{"compound": "BeCdHgSe3", "space_group": "#8", "method": "r2SCAN meta-GGA", "volume [Å³/atom]": 24.6}
{"compound": "Cs2N2F", "space_group": "C2/m", "method": "PET-MAD-S 1.6 (machine-learned potential)", "volume [Å³/atom]": 25.6}
{"compound": "Ti2InAl", "space_group": "P4/mmm", "system": "-0.8% biaxial strain in the (100) plane", "method": "HSE06 hybrid DFT", "volume [Å³/atom]": 17.2}
{"compound": "Ga2TeSe", "space_group": "#46", "system": "(001) plane strained biaxially by +1.5%", "method": "r2SCAN meta-GGA", "volume [Å³/atom]": 26.7}
{"compound": "C12O12Ru4S4", "space_group": "I-43m", "system": "at 1.5 GPa", "method": "rVV10", "volume [Å³/atom]": 14.9}
{"compound": "In2AsSb", "space_group": "#26", "method": "MACE-MPA-0 (machine-learned potential)", "volume [Å³/atom]": 32.8}
{"compound": "O", "space_group": "#92", "system": "under 2 GPa pressure", "method": "rVV10", "remark": "doubtful", "volume [Å³/atom]": 14.3}
{"compound": "K2TeBrCl5", "space_group": "#107", "system": "+1.2% [100] uniaxial strain", "method": "PET-OMat-S (machine-learned potential)", "volume [Å³/atom]": 33.6}
{"compound": "MoNi7", "space_group": "P-6m2", "method": "DFT (PBEsol)", "volume [Å³/atom]": 10.9}
{"compound": "CuScF4", "space_group": "P-43m", "system": "at 4 GPa", "method": "MS2", "volume [Å³/atom]": 15.1}
{"compound": "HfCu4Zn", "space_group": "#216", "method": "DFT (PBEsol)", "volume [Å³/atom]": 13.2}
{"compound": "AgAlTe2", "space_group": "Amm2", "measured": "AgAlTe2 (I-42d): volume = 29.31 Å³/atom (diffraction)", "method": "r2SCAN meta-GGA", "volume [Å³/atom]": 31.2}
{"compound": "Sr2NiO3Cl", "space_group": "#129", "method": "r²SCAN+rVV10", "volume [Å³/atom]": 15.0}
{"compound": "LaErAg2Si2", "space_group": "#164", "method": "r2SCAN meta-GGA", "volume [Å³/atom]": 22.0}
{"compound": "InGaAl3Sb5", "space_group": "R3m", "system": "+1.5% biaxial strain in the (0001) plane", "method": "r2SCAN meta-GGA", "volume [Å³/atom]": 31.2}
{"compound": "Fe3Pt4Cu", "space_group": "#123", "method": "r2SCAN meta-GGA", "volume [Å³/atom]": 13.8}
{"compound": "UGeSe", "space_group": "#139", "measured": "volume = 21.87 Å³/atom (diffraction)", "method": "r2SCAN meta-GGA", "remark": "doubtful", "volume [Å³/atom]": 22.6}
{"compound": "simple cubic BaBiO3", "system": "under 16 GPa pressure", "measured": "BaBiO3 (C2/m) at ambient pressure: volume = 16.35 Å³/atom (diffraction)", "method": "mBEEF", "volume [Å³/atom]": 15.1}
{"compound": "NbWCu2Al4", "space_group": "#21", "system": "P-4m2 ordering", "method": "PET-OMAD-S (machine-learned potential)", "volume [Å³/atom]": 14.4}
{"compound": "S", "space_group": "P42/mnm", "measured": "S (Fddd): volume = 26.15 Å³/atom (293 K, diffraction)", "method": "HSE06+D3(BJ)", "remark": "doubtful: differences from other cells or methods may come from unequal k-meshes, smearings or other settings", "volume [Å³/atom]": 21.2}
{"compound": "Zr2VS2Se4", "space_group": "#156", "method": "r²SCAN+D3(BJ)", "volume [Å³/atom]": 22.9}
{"compound": "Ag", "space_group": "#229", "system": "under 7.5 GPa pressure", "measured": "Ag (Fm-3m) at ambient pressure: volume = 17.05 Å³/atom (293 K, diffraction)", "method": "r2SCAN meta-GGA", "volume [Å³/atom]": 16.4}
{"compound": "Fe5AlSi4", "space_group": "#123", "method": "PET-OMat-S (machine-learned potential)", "volume [Å³/atom]": 10.7}
{"compound": "MgCd4Zn3S8", "space_group": "#156", "system": "+0.8% [0001] uniaxial strain", "method": "r2SCAN meta-GGA", "volume [Å³/atom]": 22.9}
{"compound": "Sr2GeO4", "space_group": "#40", "method": "DFT (PBEsol)", "volume [Å³/atom]": 15.4}
{"compound": "TiNb2Mo3", "space_group": "#65", "method": "PET-MAD-S 1.6 (machine-learned potential)", "volume [Å³/atom]": 16.6}
{"compound": "Cr3Co", "space_group": "#223", "system": "+1.6% [001] uniaxial strain", "method": "MEAM (force field)", "volume [Å³/atom]": 12.4}
{"compound": "A15 V3Pt", "space_group": "#223", "measured": "volume = 13.95 Å³/atom (diffraction)", "method": "r2SCAN meta-GGA", "volume [Å³/atom]": 13.7}
{"compound": "Sc3Fe2RuSi3", "space_group": "Amm2", "system": "-3.6% biaxial strain in the (001) plane", "method": "DFT (PBEsol)", "volume [Å³/atom]": 13.8}
{"compound": "CoNiCl6", "space_group": "#162", "method": "rev-vdW-DF2", "volume [Å³/atom]": 21.2}
{"compound": "CaAg2", "space_group": "#74", "system": "(001) plane strained biaxially by -2%", "measured": "unstrained CaAg2 (Imma): volume = 23.05 Å³/atom (diffraction)", "method": "r2SCAN meta-GGA", "volume [Å³/atom]": 22.7}
{"compound": "NiAg6Al", "space_group": "P4/mmm", "method": "EAM (force field)", "volume [Å³/atom]": 16.3}